{"compound": "ordered W₀.₅Mo₀.₅Se₂", "system": "two-dimensional (2D) nanosheet, under an in-plane biaxial strain of +1.5%", "method": "HSE06@PBE", "ionisation energy [eV]": 5.39}
{"compound": "W₃Se₅Te", "system": "two-dimensional (2D) nanosheet", "method": "vdW-DF-cx", "calculated Eg (direct) [eV]": 1.432}
{"compound": "CSi3O8", "space_group": "Fmm2", "method": "GGA-PBE", "me* [m_e]": 0.60}
{"compound": "Ga₂AlBN₄", "space_group": "Pm", "system": "-2% isotropic strain within the (001) plane", "method": "SevenNet-0 (machine-learned potential)", "volume per atom [Å^3/atom]": 9.6}
{"compound": "Ti₂V₂GeSi", "space_group": "P4mm", "system": "cell parameters taken from Hf₂V₂GeSi", "method": "GGA-PBEsol", "density of states N(E) averaged over approximately EF ± 0.2 eV [states/eV per atom]": 0.623}
{"compound": "CdZnC4N4S4", "space_group": "I-4", "system": "+2.4% uniaxial strain along [001], other dimensions held", "method": "GGA-PBEsol", "avg. NN distance rNN [angstrom]": 1.459, "shortest C nearest-neighbour distance [angstrom]": 1.175, "d_max from C to its first coordination shell [angstrom]": 1.175}
{"compound": "K₄CrPtF₁₂", "space_group": "R3̄m", "method": "GGA-PBEsol", "largest local magnetic moment (spin contribution) [μB]": 1.904}
{"compound": "ZnSnN2", "space_group": "Pm", "method": "HSE", "remark": "doubtful: it includes the strain energy of another functional's geometry", "energy relative to the Pna21 ordering [meV atom⁻¹]": 109.0}
{"compound": "YScIn₂N₄", "space_group": "Pm", "system": "-1.5% isotropic strain within the (001) plane", "method": "r²SCAN", "d_max from In to its first coordination shell [angstrom]": 2.374, "strain component in the direction normal to (001) [%]": 0.795}
{"compound": "Hf₄NbN₅", "space_group": "I4/mmm", "system": "+2.4% isotropic strain within the (100) plane", "method": "GGA-PBE", "volume per atom [Å^3/atom]": 11.9}
{"compound": "Rh", "system": "at 5 GPa", "experiment": "Rh (Fm-3m) at ambient pressure: volume = 13.75 Å³/atom (diffraction)", "method": "CHGNet 0.3.0 (machine-learned potential)", "volume per atom [Å^3/atom]": 14.0}
{"compound": "In₂GaSb₃", "space_group": "Cc", "system": "+1% isotropic strain within the (010) plane", "method": "PET-OMat-S+D3(BJ) (machine-learned potential)", "strain energy [meV atom⁻¹]": 1.671, "avg. in-plane stress (+ = tension) [GPa]": 0.806}